First-principles data

r2SCAN meta-GGA predicts that W2IrCu in I4/mmm, tetragonal has a mass density of 18.01 g/cm³, a mean nearest-neighbour distance of 2.651 Å, a unit cell dimension a of 3.749 Å, a lattice parameter c of 8.179 Å and an average nearest-neighbor distance at the 12-coordinate Cu site of 2.733 Å.
LAK gives MgSn2S2Se in Immm, orthorhombic an electron effective mass m* of 0.30 mₑ.
r2SCAN+SOC predicts that Ti4PtCu in P4/mmm, tetragonal (on the lattice of Ti4PtAg) has an electronic density of states near the Fermi level (within about 0.2 eV) of 0.665 states/eV per atom.
DFT-LDA predicts that TiRuAl2 in P-6m2, hexagonal has a B0 of 155 GPa.
HSEsol gives rutile HfO2 in P4_2/mnm, tetragonal (-1% biaxial strain in the (001) plane) a calculated energy band gap of 5.56 eV. In experiments on unstrained HfO2 (phase not stated), the band gap is 5.68 eV (approximate value).
r2SCAN meta-GGA predicts that NbPt in Amm2, orthorhombic has a mass density of 14.41 g/cm³, a mean nearest-neighbour distance of 2.719 Å, a unit cell dimension a of 4.671 Å, a unit cell dimension b of 8.330 Å, a lattice parameter c of 5.117 Å and an average nearest-neighbor distance at the 12-coordinate Nb site of 2.885 Å.
DFT (PBEsol) predicts that beta-SrCN2 (at 4 GPa) has a unit cell dimension a of 3.841 Å, a lattice parameter c of 14.99 Å, a mass density of 3.319 g/cm³, a mean nearest-neighbour distance of 1.563 Å, a shortest N–neighbor distance in the first coordination shell of 1.233 Å and a longest center-to-vertex distance in the N coordination polyhedron of 1.233 Å. In the lab, SrCN2 (R-3m) at ambient pressure shows a = 3.973, c = 15.028 Å (293 K, diffraction).
r2SCAN meta-GGA gives ScAlTa2O8 in Imm2 a hole effective mass mh* harmonically averaged over directions of 2.011 mₑ.
r2SCAN meta-GGA predicts that CsLi2BiBr6 in R-3, rhombohedral (+1% biaxial strain in the (10-10) plane) has a calculated energy band gap of 3.78 eV.
HSE06 hybrid DFT predicts that Cs2Sb2STe2Se in P1, triclinic (on the lattice of Rb2Sb2STe2Se) has a calculated minimum direct band gap of 1.947 eV.
DFT (PBEsol) predicts that CsRbAuAs in Ama2, orthorhombic has a speed of sound (shear waves, polycrystal) of 1.053 km s⁻¹ and a θD from the mean sound velocity of 109.1 K.
r2SCAN meta-GGA gives SrPdH2 in R-3m, rhombohedral (on the lattice of BaPdH2) (remark: without LO-TO splitting) a highest-frequency Γ mode without LO–TO splitting of 1815 cm-1.
HSEsol gives MoAu5 in Cmmm, orthorhombic (remark: not the ground state) an electronic density of states near the Fermi level (within about 0.2 eV) of 0.332 states/eV per atom, a spin polarisation in the vicinity of the Fermi level of -5.15 % and a maximum spin magnetic moment on a single atom of 2.796 μB.
MACE-MPA-0 (machine-learned potential) predicts that MnHgSe2 in R-3m, rhombohedral (remark: without LO-TO splitting) has a highest-frequency Γ mode without LO–TO splitting of 266 cm-1.
SevenNet-0 (machine-learned potential) predicts that VNi6Bi in P4/mmm, tetragonal (-3% biaxial strain in the (001) plane) (remark: without LO-TO splitting) has a highest-frequency Γ mode without LO–TO splitting of 266 cm-1.
DFT (PBEsol) gives CsIrSe2 in P-3m1 (on the lattice of CsIrS2) (remark: doubtful) a total (electronic + ionic) dielectric constant of 13.1.
DFT (PBEsol) predicts that PtIrNi2Si2 in P3m1, trigonal has a heat of formation of -0.53 eV per atom.
TM predicts that LaBiRuAlO6 in R3, rhombohedral has a calculated energy band gap of 0.00 eV.
BEEF-vdW gives La2Au in Immm, orthorhombic a cell volume per atom of 33.6 Å^3/atom.
PET-MAD-S 1.6 (machine-learned potential) predicts that MgYIr4 in F-43m, cubic has a Hill shear modulus of 76.99 GPa, an E_Hill of 204.7 GPa, a C11 of 258.6 GPa, a C12 of 170.2 GPa, a C44 of 111.6 GPa and a Hill-averaged Poisson ratio of 0.329.
DFT-LDA predicts that B1 ZrC has an electronic density of states near the Fermi level (within about 0.2 eV) of 0.151 states/eV per atom and a mean magnitude of the group velocity on the Fermi surface of 5.653 10⁵ m/s.
HSE12s predicts that Nb2Pd in Fmmm, orthorhombic has a cell volume per atom of 16.6 Å^3/atom.
HSEsol gives ordered Sn0.5Ge0.25Si0.25 in C2, monoclinic (-1.2% uniaxial strain along [100]) a calculated energy band gap of 0.42 eV.
PET-OMat-S (machine-learned potential) gives MnFe2Pd3 in P4/mmm, tetragonal (remark: not the ground state) a C44 of 87.38 GPa, a Hill-averaged Poisson ratio of 0.281, a polycrystalline longitudinal elastic wave velocity vl of 4.669 km s⁻¹, a speed of sound (shear waves, polycrystal) of 2.576 km s⁻¹ and a θD from the mean sound velocity of 352.9 K.